(10-10) Zn$_{2}$Mn$_{3}$O$_{8}$ surface in P6$_{3}$mc by r²SCAN+U → vacuum work function 6.59 eV
MAX-phase Ti$_{2}$GaN by PBEsol → density 5.88 g/cm³, E$_{hull}$ (compound itself excluded from the hull) -55 meV/atom, density of states at the Fermi level 0.41 per eV per atom; vs experimental value: density 5.75 g/cm³ (theoretical density from lattice parameters)
(10-13) ZrTa$_{2}$B$_{6}$ surface in P6/mmm by r²SCAN → specific surface energy 2.03 J/m²
FeGa3 in P42/mnm, (101) surface, no spin by r²SCAN (remark: may be polar) → specific surface energy 1.61 J/m²
(210) D03 Fe$_{3}$Al surface by r²SCAN → vacuum work function 4.31 eV
Ba$_{3}$MgSi$_{2}$O$_{8}$ in P-3m1 by r²SCAN → average volume per atom 14.2 A^3/atom
Ga4Al2O9 in P-3c1 by r²SCAN → average volume per atom 9.3 A^3/atom
Tb$_{2}$Rh$_{9}$B$_{6}$ in P6/mmm by r²SCAN (remark: 4f moments left out) → magnetization M 0.00 μB/atom
YNiO3 in Pnma, double counting: following, bands: r2scan, kelvin: 600 by r²SCAN+DMFT at 600 K, paramagnetic → largest long-time local moment (z component, paramagnetic DMFT) 1.59 μ_B, max. local √⟨m_z²⟩ (DMFT) 1.73 μ_B
Mg$_{8}$V$_{5}$O$_{16}$ in P1 by r²SCAN+U → E$_{f}$ -2.78 eV/atom
ordered BeSiAs$_{1.5}$P$_{0.5}$ in C2 by r²SCAN → density 3.73 g/cm³, E$_{hull}$ (compound itself excluded from the hull) 5 meV/atom, cohesive energy of the solid 3.94 eV/atom
ordered CuGaTe$_{0.5}$S$_{1.5}$ in C2 by HSE06 → calculated energy gap 1.81 eV
Tl$_{4}$Ni$_{7}$(PO$_{4}$)$_{6}$ in Cm by a test of r²SCAN+U's magnetic order (no splitting calculated) (remark: not an altermagnet) → mean AM spin splitting at the HSE06 level 0.000 eV
Sr2FeAl3O8 in P21 by r²SCAN → average volume per atom 14.0 A^3/atom
oP10-FeB$_{4}$ by r²SCAN+DMFT at 600 K with a fixed double counting, paramagnetic → calculated paramagnetic-phase band gap from dynamical mean-field theory 0.0 eV, DMFT mass enhancement 1.17, max. local √⟨m_z²⟩ (DMFT) 1.57 μ_B, largest long-time local moment (z component, paramagnetic DMFT) 0.12 μ_B; vs experimental value: band gap 0 eV (a metal, no gap)
pyrochlore Mn$_{2}$Sc$_{2}$O$_{7}$ by r²SCAN+U → density 4.70 g/cm³, E$_{hull}$ (compound itself excluded from the hull) -35 meV/atom
Y$_{4}$Zr$_{3}$O$_{12}$ in P-1 by HSE06 with spin-orbit coupling → E$_{g}$,dir − E$_{g}$ (HSE06+SOC) 0.13 eV, spin–orbit lowering of the HSE06 gap E$_{g}$ 0.00 eV
Sb2C4O5F12 in C2/c, (100) surface by r²SCAN+D4 → specific surface energy 0.09 J/m²
B3 AlP by HSE06 → calculated energy gap 2.29 eV; vs experimental value: band gap 2.4 eV (300 K)
CdCrO4 in Cmcm, (010) surface, no spin by r²SCAN → specific surface energy 0.54 J/m²
Ga$_{3}$TiN$_{4}$ in Pm-3m by r²SCAN → density 6.73 g/cm³, E$_{hull}$ (compound itself excluded from the hull) 495 meV/atom, cohesive energy of the solid 4.53 eV/atom, density of states at the Fermi level 0.21 per eV per atom
CuNi3O4 in Cmmm by DFT (HSE06) → HSE06 starting-point band gap for G0W0 2.42 eV
TmTiGe in P4/nmm by r²SCAN (remark: 4f moments left out) → site magnetic moment (max.) 0.71 μ_B, net magnetization 0.10 T, absolute spin polarisation at the Fermi level 34 %, min(E$_{non}$-FM) − E$_{FM}$ 5 meV per magnetic atom
LaRhGe3 in I4mm by r²SCAN → average volume per atom 19.9 A^3/atom